Calculated properties

Experiment gives Cu3TaSe4 (P-43m) a band gap of 2.43 eV (powder, optical absorption). With GW (G0W0@PBE), we obtain for copper tantalum selenide (Cu3TaSe4) (space group P-43m) a theoretical band gap of 0.79 eV.
Calculations on Ta5Fe intermetallic (space group P4/mmm) (+1.2% biaxial strain parallel to (100)) with mBEEF yield a theoretical band gap of 0.00 eV.